DFT results

compound; space group; system; method; remark; result; measured
CaF2-type Ga2Pt; -; -; GGA-PBE; -; average volume per atom 18.1 Å3/atom; volume = 17.21 Å³/atom (diffraction)
AlCu; P4/mmm; -; GGA-PBEsol; -; average volume per atom 13.0 Å3/atom; AlCu (C2/m): volume = 14.03 Å³/atom (diffraction)
NiP4Si3; I-42m; -; GGA-PBEsol; without LO-TO splitting; highest phonon wavenumber at q = 0 (without LO–TO splitting) 500 1/cm; -
antifluorite Rb2Te; Fm-3m; -; PET-OMAD-S (machine-learned potential); -; "Hill-averaged shear modulus GH 5.93 GPa; Young's modulus (Voigt–Reuss–Hill average) 15.34 GPa; C11 21.12 GPa; C12 8.04 GPa; C44 5.56 GPa; highest phonon frequency at q = 0 for the cell used in the calculation 82.63 1/cm"; -
NbNiRuSi2; I-4m2; -; PET-OMAD-S (machine-learned potential); without LO-TO splitting; highest phonon wavenumber at q = 0 (without LO–TO splitting) 553 1/cm; -
calcium selenate (CaSeO4); I41/a; -; GGA-PBEsol; -; average volume per atom 12.3 Å3/atom; -
Ta2NbCN2; P3m1; -; GGA-PBEsol; -; "C33 834.5 GPa; C44 190.3 GPa; Drude ħω_p (rms average over x, y and z) 3.953 eV; ħω_p,ab 4.731 eV; ωp ∥ c 1.458 eV; ρ × λ (directional average) 13.77 10⁻¹⁶ Ω m²"; -
AlN3Sc2; I4/mmm; under uniaxial strain of +3% in the [001] direction; GGA-PBEsol; -; "vt (polycrystal) 6.180 km s⁻¹; θD from the mean sound velocity 926.0 K"; -